Q: What does PET-OMAD-S (machine-learned potential) give for Ta₄Mo (space group #166) (remark: without LO-TO splitting)?
A: The highest-frequency Γ mode without LO–TO splitting is 208 cm⁻¹.

Q: What does SevenNet-0 (machine-learned potential) give for Rb2CdF2Br2 (space group I4/mmm) (on the lattice of Rb2CdF2Cl2) (remark: without LO-TO splitting)?
A: The highest-frequency Γ mode without LO–TO splitting is 294 cm⁻¹.

Task: estimate the GGA-PBEsol result for Co₂HfSi₂ (space group #139) (ε_biax = -1% in the (110) plane) (remark: without LO-TO splitting).
Answer: highest-frequency Γ mode without LO–TO splitting 548 cm⁻¹

Q: What does MEAM (force field) give for L12 TiNi₃ (remark: without LO-TO splitting)?
A: The highest-frequency Γ mode without LO–TO splitting is 308 cm⁻¹.

Q: What does PET-MAD-S 1.6 (machine-learned potential) give for Cu₁₀InSn (space group #12) (ε_biax = -0.8% in the (010) plane) (remark: without LO-TO splitting)?
A: The highest-frequency Γ mode without LO–TO splitting is 234 cm⁻¹.

Q: What does r²SCAN give for CuInSn (space group F-43m) (remark: without LO-TO splitting)?
A: The highest-frequency Γ mode without LO–TO splitting is 147 cm⁻¹.

Task: estimate the r²SCAN result for Ga₄GeSb₂Te (space group #121) (remark: without LO-TO splitting).
Answer: highest-frequency Γ mode without LO–TO splitting 271 cm⁻¹

Task: estimate the r²SCAN result for HfOsCoGa (space group #216) (remark: without LO-TO splitting).
Answer: highest-frequency Γ mode without LO–TO splitting 215 cm⁻¹

Q: What does HSE06 give for Nb₂CuSn (space group #123) (remark: without LO-TO splitting)?
A: The highest-frequency Γ mode without LO–TO splitting is 254 cm⁻¹.

Task: estimate the HSE06 result for Ga₃Al₂P₂Sb₃ (space group #160) (ε_biax = +0.5% in the (0001) plane) (remark: without LO-TO splitting).
Answer: highest-frequency Γ mode without LO–TO splitting 389 cm⁻¹

Q: What does SevenNet-0 (machine-learned potential) give for ZrNiCdAl (space group #187) (remark: without LO-TO splitting)?
A: The highest-frequency Γ mode without LO–TO splitting is 302 cm⁻¹.

Task: estimate the r²SCAN result for MnFe2Sn (space group Fm-3m) (remark: not the ground state; doubtful; without LO-TO splitting).
Answer: highest-frequency Γ mode without LO–TO splitting 253 cm⁻¹

Q: What does GGA-PBEsol give for HfNbCr4 (space group F-43m) (remark: without LO-TO splitting)?
A: The highest-frequency Γ mode without LO–TO splitting is 397 cm⁻¹.

Q: What does GGA-PBEsol give for Zr₂AuZn (space group #65) (remark: without LO-TO splitting)?
A: The highest-frequency Γ mode without LO–TO splitting is 226 cm⁻¹.

Task: estimate the GGA-PBEsol result for TaNi₂Si₂ (space group #139) (remark: without LO-TO splitting).
Answer: highest-frequency Γ mode without LO–TO splitting 564 cm⁻¹

Q: What does GGA-PBEsol give for Mn2Fe3 (space group Fmmm) (at 3 GPa) (remark: without LO-TO splitting)?
A: The highest-frequency Γ mode without LO–TO splitting is 327 cm⁻¹.

Q: What does HSE06 give for Cd₄SSe₃ (space group #160) (ε_biax = -1% in the (0001) plane) (remark: without LO-TO splitting)?
A: The highest-frequency Γ mode without LO–TO splitting is 277 cm⁻¹.

Task: estimate the HSE06 result for Mg6TiO8 (space group Fm-3m) (+1.5% uniaxial strain along [001]) (remark: without LO-TO splitting).
Answer: highest-frequency Γ mode without LO–TO splitting 683 cm⁻¹

Task: estimate the PET-OMat-S (machine-learned potential) result for silver aluminum ditelluride (space group #31) (ε_biax = -0.8% in the (100) plane) (remark: without LO-TO splitting).
Answer: highest-frequency Γ mode without LO–TO splitting 338 cm⁻¹

Task: estimate the r2SCAN+D3(BJ) result for WMo₂S₅Te (space group #156) (ε_biax = -0.5% in the (0001) plane) (remark: without LO-TO splitting).
Answer: highest-frequency Γ mode without LO–TO splitting 467 cm⁻¹

Task: estimate the PET-OMat-S (machine-learned potential) result for LiCa₂AgBr₆ (space group #146) (+4.5% axial strain in the [11̄00] direction) (remark: without LO-TO splitting).
Answer: highest-frequency Γ mode without LO–TO splitting 219 cm⁻¹

Task: estimate the r²SCAN result for Mg2Cd2ZnTe5 (space group R3m) (+3.38% shear strain between [0001] and [1-100]) (remark: without LO-TO splitting).
Answer: highest-frequency Γ mode without LO–TO splitting 279 cm⁻¹

Q: What does LDA give for IBrCl₂ (space group #2) (remark: without LO-TO splitting)?
A: The highest-frequency Γ mode without LO–TO splitting is 292 cm⁻¹.

Task: estimate the r²SCAN result for YCrF₆ (space group #148) (remark: doubtful: the cell's symmetry or starting geometry may have kept it from a lower structure; without LO-TO splitting).
Answer: highest-frequency Γ mode without LO–TO splitting 650 cm⁻¹

Task: estimate the PET-OMat-S (machine-learned potential) result for Ag2Tl (space group Cm) (remark: without LO-TO splitting).
Answer: highest-frequency Γ mode without LO–TO splitting 144 cm⁻¹

Task: estimate the LDA result for PbSn (space group #166) (remark: without LO-TO splitting).
Answer: highest-frequency Γ mode without LO–TO splitting 170 cm⁻¹

Q: What does SevenNet-l3i5 (machine-learned potential) give for Nb₂SiSb₃ (space group #115) (remark: without LO-TO splitting)?
A: The highest-frequency Γ mode without LO–TO splitting is 290 cm⁻¹.

Task: estimate the r²SCAN result for Sr₄AsBiO (space group #107) (remark: without LO-TO splitting).
Answer: highest-frequency Γ mode without LO–TO splitting 309 cm⁻¹

Task: estimate the r²SCAN result for Ba₂AgAuSb₂ (space group #7) (-0.5% axial strain in the [100] direction) (remark: without LO-TO splitting).
Answer: highest-frequency Γ mode without LO–TO splitting 158 cm⁻¹

Q: What does HSE06 give for Hf₂Rh (space group #164) (remark: without LO-TO splitting)?
A: The highest-frequency Γ mode without LO–TO splitting is 161 cm⁻¹.

Task: estimate the HSE06+D3 result for 3R-tungsten(IV) sulfide ([112̄0]–[11̄00] shear strain: +2.4%) (remark: without LO-TO splitting).
Answer: highest-frequency Γ mode without LO–TO splitting 457 cm⁻¹
In the lab, WS2 (P63/mmc) shows a highest zone-centre phonon of 438 cm⁻¹ (at 300 K, by infrared reflectance, on a pressed pellet).

Q: What does HSE06 give for LaPdCu2 (space group R3m) (remark: without LO-TO splitting)?
A: The highest-frequency Γ mode without LO–TO splitting is 201 cm⁻¹.